DFT results

## Mg$_2$SeTe (space group R3m)
WC results
C33: 65.53 GPa
C44: 10.52 GPa
Poisson's ratio (Hill): 0.359
polycrystalline longitudinal elastic wave velocity v$_l$: 4.087 km s⁻¹
polycrystalline transverse sound velocity: 1.915 km s⁻¹
θ$_D$^el: 205.9 K

## Sn$_3$N$_4$ (tritin tetranitride) (space group P31c)
r²SCAN results
C33: 200.1 GPa
C44: 46.17 GPa

## N$_3$TiZr$_2$ (space group P$\bar{3}$m1)
GGA-PBEsol results
C33: 454.6 GPa
C44: 201.3 GPa
Poisson's ratio (Hill): 0.244
polycrystalline longitudinal elastic wave velocity v$_l$: 8.514 km s⁻¹
polycrystalline transverse sound velocity: 4.952 km s⁻¹
θ$_D$^el: 736.2 K

## wurtzite zinc monosulfide
DFT-LDA results
C33: 164.9 GPa
C44: 30.61 GPa
experiment: C33 140.8 GPa, C44 28.6 GPa

## In₂GaAlP₄ (space group No. 156)
GGA-PBE results
C33: 146.0 GPa
C44: 30.75 GPa

## C$_2$K$_2$Pt (space group P$\bar{3}$m1)
r²SCAN results
C33: 343.2 GPa
C44: 6.34 GPa
Poisson's ratio (Hill): 0.305

## H$_4$PtRb$_2$ (space group I4/mmm)
GGA-PBEsol results
C33: 32.40 GPa
C44: 7.67 GPa
Poisson's ratio (Hill): 0.305
polycrystalline longitudinal elastic wave velocity v$_l$: 2.408 km s⁻¹
polycrystalline transverse sound velocity: 1.277 km s⁻¹
θ$_D$^el: 156.0 K

## TiSe$_2$ (titanium(IV) selenide) (space group P$\bar{3}$m1), using the SnSe$_2$ cell parameters
PBE+D3(BJ) results
C33: 7.76 GPa
C44: 7.64 GPa
Poisson's ratio (Hill): -0.014
experiment: unstrained TiSe2 (trigonal, P-3m1): C33 39 GPa (single crystal, inelastic neutron scattering), C44 14.3 GPa (single crystal, inelastic neutron scattering)

## Cu$_2$InO$_4$Sc (space group P$\bar{3}$m1)
GGA-PBE results
C33: 331.0 GPa
C44: 19.25 GPa
Poisson's ratio (Hill): 0.356
polycrystalline longitudinal elastic wave velocity v$_l$: 5.840 km s⁻¹
polycrystalline transverse sound velocity: 2.762 km s⁻¹
θ$_D$^el: 386.9 K

## Ba$_2$S$_3$ (space group I4$_1$md)
PBE+D3 results
C33: 74.96 GPa
C44: 8.49 GPa
Poisson's ratio (Hill): 0.320
polycrystalline longitudinal elastic wave velocity v$_l$: 3.594 km s⁻¹
polycrystalline transverse sound velocity: 1.849 km s⁻¹
θ$_D$^el: 199.6 K

## WMoTe4 (space group P-6m2)
rev-vdW-DF2 results
C33: 46.87 GPa
C44: 20.87 GPa
Poisson's ratio (Hill): 0.185

## PbSe$_4$W (space group I4$_1$/a)
GGA-PBEsol results
C33: 35.21 GPa
C44: 6.26 GPa
Poisson's ratio (Hill): 0.390
polycrystalline longitudinal elastic wave velocity v$_l$: 2.598 km s⁻¹
polycrystalline transverse sound velocity: 1.102 km s⁻¹
θ$_D$^el: 122.4 K

## GeSi$_2$ (space group P3m1), using the SnSi$_2$ cell parameters
GGA-PBEsol results
C33: 107.2 GPa
C44: 44.57 GPa
Poisson's ratio (Hill): 0.043
polycrystalline longitudinal elastic wave velocity v$_l$: 5.874 km s⁻¹
polycrystalline transverse sound velocity: 4.059 km s⁻¹
θ$_D$^el: 452.5 K

## tellurium-I
GGA-PBE results
C33: 65.03 GPa
C44: 31.92 GPa
Poisson's ratio (Hill): 0.212
polycrystalline longitudinal elastic wave velocity v$_l$: 2.682 km s⁻¹
polycrystalline transverse sound velocity: 1.621 km s⁻¹
θ$_D$^el: 163.6 K
experiment: C33 71 GPa (single crystal), C44 31.4 GPa (trigonal, single crystal), Poisson's ratio 0.33 (hexagonal), longitudinal speed of sound 2610 m/s (hexagonal, 293 K), transverse speed of sound 1.41 km/s (polycrystal, 98% dense, ultrasonic pulse-echo), Debye temperature 153 K (low-temperature value)

## AsIn$_2$P (space group P$\bar{4}$m2)
r²SCAN results
C33: 91.49 GPa
C44: 42.59 GPa
Poisson's ratio (Hill): 0.283
Vickers hardness H$_V$ from an empirical formula: 4.851 GPa
polycrystalline longitudinal elastic wave velocity v$_l$: 4.544 km s⁻¹
polycrystalline transverse sound velocity: 2.499 km s⁻¹

## BiO$_6$Pb$_2$Ta (space group R$\bar{3}$)
GGA-PBE results
C33: 144.9 GPa
C44: 49.99 GPa
Poisson's ratio (Hill): 0.321
polycrystalline longitudinal elastic wave velocity v$_l$: 4.081 km s⁻¹
polycrystalline transverse sound velocity: 2.094 km s⁻¹
θ$_D$^el: 279.9 K

## Ag2ScAlO4 (space group P-3m1)
GGA-PBE results
C33: 374.6 GPa
C44: 16.69 GPa
Poisson's ratio (Hill): 0.347

## NiO (nickelous oxide) (space group P4/nmm)
rev-vdW-DF2 results
C33: 54.14 GPa
C44: 0.38 GPa
Poisson's ratio (Hill): 0.349
experiment: NiO (R-3m): Poisson's ratio 0.28 (single crystal, 298 K, Voigt-Reuss-Hill average of measured pseudocubic elastic constants)

## MgO (space group P42/mnm), on the lattice of ZnO
r²SCAN results
C33: 219.8 GPa
C44: 46.79 GPa
Poisson's ratio (Hill): 0.343
polycrystalline longitudinal elastic wave velocity v$_l$: 7.986 km s⁻¹
polycrystalline transverse sound velocity: 3.901 km s⁻¹
θ$_D$^el: 564.5 K
experiment: unstrained MgO (Fm-3m): longitudinal speed of sound 9.692 km/s, Debye temperature 946 K (calorimetric, low-temperature limit); unstrained MgO (rock salt, Fm-3m): Poisson's ratio 0.18 (293 K), transverse speed of sound 6.04 km/s (293 K, Hill average of single-crystal constants, resonance)

## Sr2TiBiO6 (space group P4/mmm)
DFT-LDA results
C33: 308.4 GPa
C44: 56.93 GPa

## BaCl$_2$ (barium dichloride) (space group P$\bar{6}$2m)
DFT-LDA results
C33: 62.40 GPa
C44: 20.09 GPa
Poisson's ratio (Hill): 0.325
polycrystalline longitudinal elastic wave velocity v$_l$: 4.022 km s⁻¹
polycrystalline transverse sound velocity: 2.049 km s⁻¹
θ$_D$^el: 227.9 K

## BrCa$_2$P (space group P$\bar{6}$m2)
DFT-LDA results
C33: 132.3 GPa
C44: 19.25 GPa
Poisson's ratio (Hill): 0.364

## wurtzite cadmium(II) selenide (space group P6$_3$mc)
GGA-PBEsol results
C33: 82.36 GPa
C44: 12.77 GPa
Poisson's ratio (Hill): 0.370
polycrystalline longitudinal elastic wave velocity v$_l$: 3.574 km s⁻¹
polycrystalline transverse sound velocity: 1.624 km s⁻¹
θ$_D$^el: 179.0 K
experiment: C33 83.6 GPa (single crystal, 298 K), C44 13.2 GPa (at room temperature, on a single crystal), Poisson's ratio 0.37, longitudinal speed of sound 3.63 km/s, transverse speed of sound 1.622 km/s (polycrystal, 295 K, ultrasonic pulse-echo), Debye temperature 180 K

## ILaNaP (space group P4/mmm), using the NaLaAsI cell parameters
GGA-PBE results
C33: 59.14 GPa
C44: 13.98 GPa
Poisson's ratio (Hill): 0.237
polycrystalline longitudinal elastic wave velocity v$_l$: 3.875 km s⁻¹
polycrystalline transverse sound velocity: 2.275 km s⁻¹
θ$_D$^el: 237.4 K

## PBr$_3$ (phosphorus(III) bromide) (space group P6$_3$)
rev-vdW-DF2 results
C33: 10.13 GPa
C44: 4.85 GPa
Poisson's ratio (Hill): 0.254

## Br$_6$Cs$_5$Rb (space group P$\bar{3}$m1)
GGA-PBEsol results
C33: 17.05 GPa
C44: 9.86 GPa

## wurtzite BeS (space group P63mc)
DFT-LDA results
C33: 237.3 GPa
C44: 58.40 GPa

## cristobalite-type boron arsenate (space group I$\bar{4}$)
AM05 results
C33: 103.8 GPa
C44: 50.09 GPa
Poisson's ratio (Hill): 0.205
polycrystalline longitudinal elastic wave velocity v$_l$: 5.461 km s⁻¹
polycrystalline transverse sound velocity: 3.326 km s⁻¹
θ$_D$^el: 485.6 K

## SrSnP (space group P4/nmm)
GGA-PBEsol results
C33: 116.1 GPa
C44: 18.90 GPa
Poisson's ratio (Hill): 0.267
polycrystalline longitudinal elastic wave velocity v$_l$: 4.101 km s⁻¹
polycrystalline transverse sound velocity: 2.313 km s⁻¹
θ$_D$^el: 253.2 K
experiment: Debye temperature 246 K (tetragonal CaGaN type, single crystal, calorimetric, relaxation calorimetry)

## AlAuS$_2$ (space group P4/mmm)
rev-vdW-DF2 results
C33: 203.7 GPa
C44: 33.00 GPa

## BaNbO$_2$S (space group P4/mmm)
GGA-PBE results
C33: 202.3 GPa
C44: 41.62 GPa
Poisson's ratio (Hill): 0.267
polycrystalline longitudinal elastic wave velocity v$_l$: 6.145 km s⁻¹
polycrystalline transverse sound velocity: 3.465 km s⁻¹
θ$_D$^el: 442.2 K

## AlGa$_3$In$_2$N$_6$ (space group P3m1)
r²SCAN results
C33: 355.3 GPa
C44: 67.37 GPa
Poisson's ratio (Hill): 0.290
Vickers hardness H$_V$ from an empirical formula: 12.81 GPa
polycrystalline longitudinal elastic wave velocity v$_l$: 6.878 km s⁻¹
polycrystalline transverse sound velocity: 3.743 km s⁻¹